DFT results

alpha-AgGaO2 in R-3m, ε_[1-100] = +1.5%, uniaxial
functional: DFT (PBEsol)
c-axis length: 18.52 angstrom
density ρ: 7.226 g/cm3
nearest-neighbor distance averaged over all atoms: 2.017 angstrom
shortest Ga–neighbor distance in the first coordination shell: 1.995 angstrom
maximum first-shell bond length around gallium: 2.017 angstrom
average strain perpendicular to the loading direction: -0.330 %
experiment: unstrained AgGaO2 (3-layer polytype, R-3m): a = 2.991, c = 18.555 Å (powder XRD)

In1 La2 Rh4 Zn5 in Cmmm
functional: SG4
N(E) within ~0.4 eV of EF: 0.585 states/eV per atom

Al4 Ge1 Si1 Y2 Zn2 in Amm2
functional: PET-OMat-S (machine-learned potential)
remark: without LO-TO splitting
maximum zone-center phonon frequency (no LO-TO splitting): 359 1/cm

Pb6 Si1 Sn3 in R3m
functional: rev-vdW-DF2
E_f: 0.26 eV atom⁻¹

At3 In1 in C2/m
functional: BEEF-vdW
remark: doubtful
harmonic mean of the directional hole effective masses: 1.268 m₀

AuSnSb in P3m1
functional: HSE06 hybrid DFT
remark: without LO-TO splitting
maximum zone-center phonon frequency (no LO-TO splitting): 133 1/cm

C1 Ta2 V1 in P6_3/mmc, using the Ta2AlC cell parameters
functional: r2SCAN meta-GGA
remark: doubtful
lowest zone-centre optic mode frequency (negative when imaginary): 41.12 1/cm

rocksalt SrO
functional: RPA@r2SCAN
E_f: -3.03 eV atom⁻¹
experiment: formation enthalpy -592 kJ/mol, or -3.068 eV/atom (NaCl type, 298 K)